When Zn₂SSe in Cm (-0.5% uniaxial strain along [100]) is calculated with DFT (r2SCAN), the a-axis length is 14.41 Å, the b is 3.908 Å, the length of lattice vector c is 6.752 Å, the crystal density is 4.763 g/cc, the average nearest-neighbor distance ⟨d_NN⟩ is 2.366 Å and the shortest S nearest-neighbour distance is 2.331 Å.
When RbCd₄P₂Sb in R-3m is calculated with mBEEF, the ΔH_f is -0.25 eV atom⁻¹.
We ran mBEEF on Pt₅S in C2/m and found that its theoretical band gap is 0.00 eV.
When Cs2NaYbCl6 in Fm-3m is calculated with r2SCAN+rVV10, the effective mass of electrons is 1.12 mₑ.
When NbZr3Se5Te3 in P3m1 is calculated with r2SCAN+D3(BJ), the near-Fermi-level density of states (DOS, window half-width ≈ 0.4 eV) is 0.406 states/eV per atom.
We ran DFT (r2SCAN) on YSc₃In₂N₆ in Amm2 and found that its a-axis length is 4.646 Å, its b is 4.647 Å, its length of lattice vector c is 13.87 Å, its crystal density is 5.964 g/cc, its average nearest-neighbor distance ⟨d_NN⟩ is 2.254 Å and its shortest In nearest-neighbour distance is 2.280 Å.
When wurtzite InP in P63mc (-2.4% biaxial strain in the (10-10) plane) is calculated with hybrid DFT (HSE06), the atomic volume is 24.9 Å^3/atom. Experiment gives unstrained InP (F-43m) a volume of 25.41 Å³/atom (diffraction).
We ran HISS on Zr₃Nb₃Ir₂ in Pmm2 (on the lattice of Ti3Nb3Ir2) and found that its theoretical band gap is 0.00 eV.